Computed values

Within r2SCAN+rVV10, LiZnPS4 in I-4 is found to have a calculated bandgap of 3.0 eV. Experiment gives LiZnPS4 (I-4) an optical gap of 3.38 eV (at an unstated temperature).
Ga<sub>2</sub>HfS<sub>4</sub> in P3m1 was studied in DFT-HSE06, where its calculated bandgap equals 1.4 eV.